Simulation summary

According to r²SCAN, trigonal MgSc15C8 (space group P3m1) has a bulk modulus B0 of 79 GPa.

At the r²SCAN level, triclinic V7ZrSr32N32 (space group P1) shows a theoretical density of 4.54 g/cm³, a decomposition energy (negative if stable) of 23 meV atom⁻¹ and an atomisation energy per atom of 4.57 eV/atom.

According to HSE06, cubic Y2CaO4 (space group Fd-3m) has a cell volume per atom of 15.7 Å3/atom.

According to r²SCAN, FeGe2 (space group I4/mcm) (elements: metals) has a minimum anti-site pair energy of 2.84 eV.

According to r²SCAN, AgHg2GaS4 (space group I-4) has a magnetic moment of 0.00 μ_B/atom.

According to r2SCAN+rVV10, tetragonal Ta2S (space group P4/nmm) has a ΔHf of -0.70 eV/atom.

At the r2SCAN+rVV10 level, tetragonal GaHg2CuSe4 (space group I-42m) shows a ΔHf of -0.38 eV/atom.

According to r2SCAN+U, cubic FeNi7Mg24O32 (space group Pm-3m) has a highest magnetic moment on any atom of 3.39 μB, a saturation magnetisation μ_0M_s of 0.04 T and a lowest energy among non-FM spin configurations, referenced to FM of -133 meV per magnetic atom.

At the r²SCAN level, tetragonal InZn2Zr2 (space group P4/mbm) shows a magnetic moment of 0.00 μ_B/atom.

According to r²SCAN, orthorhombic Th5Gd (space group Cmmm) has a magnetic moment of 0.00 μ_B/atom.

According to r²SCAN, the (1 2 0) facet of orthorhombic Ga5Au3Ca2 (space group Ibam) has a surface energy per unit area of 0.83 J/m².

According to r²SCAN, the (0 0 1) facet of tetragonal Bi4Sc5Se (space group I4/mmm) (remark: on the first side of (001), nearest to Bi and Sc) has a DFT-r2SCAN reaction barrier for NH3 dissociation from the adsorbed molecular precursor of 1.78 eV, a dissociative adsorption barrier of gas-phase NH3 (r2SCAN) of 0.80 eV, a r2SCAN dissociative adsorption energy of NH3 (adjacent fragments) of 0.78 eV and an ETS for NH3 dissociation in r2SCAN of 0.804 eV.

At the r²SCAN level, Ti3Cu4 (space group I4/mmm) (remark: the magnetic order is undecided) shows a highest magnetic moment on any atom of 0.38 μB, a saturation magnetisation μ_0M_s of 0.00 T, a magnitude of the spin polarization at the Fermi level of 0.00 % and a lowest energy among non-FM spin configurations, referenced to FM of -2 meV per magnetic atom. Experimentally, Ti3Cu4 (I4/mmm) has an ordered moment of 0.17 μB (single crystal, for Ti, 5 K, single-crystal neutron diffraction).

At the HSE06 level, rhombohedral GaZnAsS (space group R3m) shows a computed lowest direct bandgap of 1.84 eV, a bandgap calculated with spin–orbit coupling (SOC) of 1.73 eV, a theoretical density of 4.66 g/cm³ and a decomposition energy (negative if stable) of 39 meV atom⁻¹.

According to r2SCANh, triclinic Mg8Ge7CAs12P4 (space group P1) has a magnetic moment of 0.00 μ_B/atom.

According to r²SCAN, Ni27CdSi26 (space group Pm-3m) has a cell volume per atom of 11.1 Å3/atom.

According to r²SCAN, tetragonal Pt6NiFe (space group P4/mmm) has a minimum anti-site pair energy of -0.01 eV.

At the r²SCAN level, a H interstitial defect (H(i)) in tetragonal Ir5Mg2GeB2 (space group P4/mbm) shows a H binding energy (one added atom) of -0.61 eV, a lattice volume expansion due to a single hydrogen interstitial of 3.1 Å3 and a ΔM_tot of the cell on adding one H atom of 0.00 μB.

At the r²SCAN level, Sr4Ti4O11 (space group Amm2) (remark: the magnetic order is undecided) shows a magnetic moment of 0.10 μ_B/atom.

At the r²SCAN level, tetragonal Zr4BN2 (space group P4122) shows a ΔHf of -1.34 eV/atom.

According to r2SCANh, inverse spinel magnesium gallate (space group Imma) has a cell volume per atom of 10.0 Å3/atom.

According to r2SCAN+rVV10, rhombohedral Hf3N (space group R-3c) has an elongation ratio of the Wulff shape of 1.06, a degree of flatness of the equilibrium particle shape of 1, an area-averaged γ of the equilibrium crystal shape (ECS) of 2.41 J/m², a formation energy at a particle size of 5 nm of -0.743 eV/atom and a sphericity of the Wulff shape of 0.95.

According to r2SCANh, monoclinic W12BeZn11O48 (space group C2) has a magnetic moment of 0.00 μ_B/atom.

At the r²SCAN level, orthorhombic CdBaSe2 (space group Pnma) shows an optical dielectric constant calculated with r2SCAN of 6.22.